DFT results

## BiLi$_2$O$_6$Sb in R3, #146, +1.6% biaxial strain in the (0001) plane
PBEsol results
strain component in the direction normal to (0001): -0.593 %

## AlLa$_2$LuO$_6$ in C2/m, #12
SevenNet-0 (machine-learned potential) results
heat of formation: -3.43 eV per atom

## ordered Mg$_{0.5}$Zn$_{0.5}$O in P$\bar{4}$m2, #115
PBEsol results
computed direct gap E$_g$,dir: 1.709 eV
experiment: Mg0.5Zn0.5O (alloy, P63mc): band gap = 4.5 eV (film)

## Nb$_2$Ru$_5$Ta$_2$Ti in P4/mmm, #123, +3% biaxial strain in the (001) plane
rSCAN results
near-Fermi-level density of states (DOS, window half-width ≈ 0.2 eV): 1.189 states/eV per atom

## scandium chloride in R$\bar{3}$, #148, +3% biaxial strain in the (0001) plane
LDA results
directionally averaged hole effective mass (harmonic mean): 0.988 m0
strain energy: 5.550 meV atom⁻¹
mean biaxial stress (tension positive): 1.678 GPa

## ordered Ga$_{0.875}$Al$_{0.125}$P in P$\bar{4}$m2, #115, +1.2% biaxial strain in the (001) plane
r²SCAN+D3(BJ) results
average electron effective mass: 0.33 m0

## MoTi in Pm$\bar{3}$m, #221
EAM (force field) results
θ$_D$ from elastic constants: 448.1 K

## HgK$_2$O$_2$ in I4/mmm, #139, -2% biaxial strain in the (110) plane
PBEsol results
mean atomic volume: 20.3 Å³/atom
experiment: unstrained HgK2O2 (I4/mmm): volume = 21.47 Å³/atom (diffraction)

## InGaNAs in Pm, +1% uniaxial strain along [010], other dimensions held
r²SCAN+rVV10 results
near-Fermi-level density of states (DOS, window half-width ≈ 0.2 eV): 0.084 states/eV per atom

## w-boron nitride, +1.5% biaxial strain in the (0001) plane
HSE06@PBE results
computed direct gap E$_g$,dir: 9.731 eV
experiment: BN (hexagonal (layered), P63/mmc): smallest direct gap = 6.42 eV (film, 300 K, photocurrent excitation spectroscopy)

## AuGeLi$_2$ in F$\bar{4}$3m, #216, at 4.5 GPa
PET-OMat-S (machine-learned potential) results
mean atomic volume: 14.3 Å³/atom
experiment: AuGeLi2 (F-43m) at ambient pressure: volume = 14.68 Å³/atom (diffraction)

## rubidium cadmium fluoride in Pm$\bar{3}$m, #221, on the lattice of RbZnF3
GW (G₀W₀@PBE) results
computed direct gap E$_g$,dir: 9.664 eV

## ordered Sn$_{1.5}$Ge$_{1.5}$N$_4$ in Imm2, #44
PBEsol results
remark: without LO-TO splitting
highest-frequency Γ mode without LO–TO splitting: 812 cm^-1

## chromium nitride in I4/mmm, #139
PBE results
remark: doubtful
near-Fermi-level density of states (DOS, window half-width ≈ 0.4 eV): 0.537 states/eV per atom

## MoN$_2$Ru in P$\bar{3}$m1, #164
revPBE results
C$_{13}$: 246.3 GPa
C$_{33}$: 616.6 GPa
C$_{44}$: 146.3 GPa
Hill-averaged Poisson ratio: 0.352
polycrystalline longitudinal sound velocity: 7.049 km/s
shear sound speed (polycrystalline): 3.371 km/s

## F$_3$RbSn in Pm$\bar{3}$m, #221
PBE results
remark: without LO-TO splitting
highest-frequency Γ mode without LO–TO splitting: 113 cm^-1

## γ-bismuth stannate
PBE results
mean atomic volume: 14.1 Å³/atom

## Al$_2$CoCu in Fm$\bar{3}$m, #225
LDA results
near-Fermi-level density of states (DOS, window half-width ≈ 0.2 eV): 0.507 states/eV per atom
average band velocity magnitude at E$_F$: 5.657 10⁵ m/s

## AgFeMn$_2$O$_6$ in R3, #146
SevenNet-l3i5 (machine-learned potential) results
C$_{44}$: 30.57 GPa
Hill-averaged Poisson ratio: 0.365
polycrystalline longitudinal sound velocity: 5.952 km/s
shear sound speed (polycrystalline): 2.746 km/s
θ$_D$ from elastic constants: 415.0 K

## Ge2C in P3m1, at 2 GPa
PBEsol results
near-Fermi-level density of states (DOS, window half-width ≈ 0.4 eV): 0.149 states/eV per atom

## tin dioxide in C222$_1$, #20
PBE0@PBE results
computed band gap E$_g$: 4.67 eV
experiment: SnO2 (phase not stated): band gap = 3.5 eV (approximate value, undoped n-type)

## AlGa$_2$In$_3$N$_6$ in Cm, #8
PBE results
lattice parameter a: 12.44 Å
cell length b: 3.369 Å
unit-cell edge length c: 8.080 Å
D$_{calc}$: 6.041 g/cm^3
average nearest-neighbour interatomic distance: 2.016 Å
β (conventional cell): 105.0 °

## ordered Ga$_{0.5}$Al$_{0.5}$N in P3m1, #156
LDA results
computed direct gap E$_g$,dir: 2.596 eV

## B$_2$CoNi in Pmn2$_1$, #31, -0.5% uniaxial strain along [100]
PBE results
longest Co bond length in the first coordination shell: 2.140 Å
strain averaged over the two transverse directions: 0.166 %

## Sc2BN3 in P3m1
LAK results
average electron effective mass: 0.26 m0

## AsSe$_3$Sn, 2D slab, +4.8% uniaxial strain in its plane, at right angles to a shortest lattice vector, other dimensions held
PBEsol results
computed direct gap E$_g$,dir: 0.787 eV

## BiBr$_4$Li, 2D slab, +0.5% biaxial strain in its plane
PBEsol results
EA: 4.55 eV

## Ba$_5$In$_4$S$_7$Te$_4$ in Imm2, #44, +1% biaxial strain in the (001) plane
MACE-MPA-0+D3(BJ) (machine-learned potential) results
mean atomic volume: 31.8 Å³/atom
experiment: unstrained Ba5In4S7Te4 (Imm2): volume = 31.43 Å³/atom (293 K, diffraction)

## Bi$_2$NiO$_6$Sn in Cm, #8
PBE results
remark: not the ground state
heat of formation: -1.12 eV per atom

## Cs$_3$Sr in Pm$\bar{3}$m, #221
PBEsol+SOC results
near-Fermi-level density of states (DOS, window half-width ≈ 0.2 eV): 1.290 states/eV per atom
average band velocity magnitude at E$_F$: 3.182 10⁵ m/s

## AuFeSe$_2$ in Amm2, #38
PBEsol results
remark: doubtful
magnetization M: 0.78 μ_B/atom

## ferroelectric orthorhombic hafnia
PBE results
E − E$_{fluorite}$: -61.69 meV atom⁻¹